| compound | symmetry | case | experiment | functional | remark | result |
|---|---|---|---|---|---|---|
| wurtzite ZnTe | P63mc, No. 186 | (11-20) biaxial strain, ε = +3% | unstrained ZnTe (F-43m): electron mass 0.12 m_e (average weighted mass) | TASK | - | mean electron mass 0.14 electron masses |
| Ga2BN3 | Imm2, No. 44 | at p = 10 GPa | - | MACE-MPA-0 (machine-learned potential) | without LO-TO splitting | top optical phonon 896 cm⁻¹ |
| InScAl2N4 (indium scandium aluminum nitride) | P3m1, No. 156 | - | - | MACE-MPA-0 (machine-learned potential) | without LO-TO splitting | top optical phonon 743 cm⁻¹ |
| GeSiO4 | C2221, No. 20 | (010) biaxial strain, ε = +1.5% | - | PBEsol | - | lowest optical phonon at the zone centre (negative if imaginary) 60.37 cm⁻¹; mean electronic relative permittivity 2.542; long-wavelength refractive index (mean over directions) 1.594 |
| Mn-Co-Al compound MnCo3Al2 | P-3m1, No. 164 | - | - | PET-OMat-S (machine-learned potential) | - | bulk modulus 181 GPa |
| MnCoPd2Ni2 | P2/m | -1.5% uniaxial strain along [010] | - | PBEsol | - | density of states within about 0.2 eV of the Fermi level 1.098 states/eV per atom; spin polarisation near the Fermi level -28.12 %; largest spin moment on one atom 3.189 μB; energy relative to the unstrained cell 1.835 meV/atom; uniaxial stress, positive in tension -3.239 GPa |
| Hg3ZnS4 (mercury zinc sulfide) | Amm2, No. 38 | - | - | Stillinger-Weber (force field) | - | bulk modulus 69 GPa |
| C6H2Cl2O4 | P21/c, No. 14 | at p = 3 GPa | - | LDA | - | theoretical smallest direct gap 0.748 eV |
| In4B3As7 | R3m, No. 160 | - | - | PBEsol | - | volume 21.6 Å³ per atom |
| AuVS2 (gold vanadium sulfide) | R-3m, No. 166 | at p = 5 GPa | AuVS2 (P63/mmc) at ambient pressure: volume 16.49 Å³/atom (diffraction) | WC | - | volume 15.7 Å³ per atom |
| Ca2Ag2GaSn3 | Cm | at 0.5 GPa | - | r2SCAN | - | bulk modulus 58 GPa |
| ErSBr | Pmmn, No. 59 | - | - | r²SCAN+D3(BJ) | - | volume 28.6 Å³ per atom |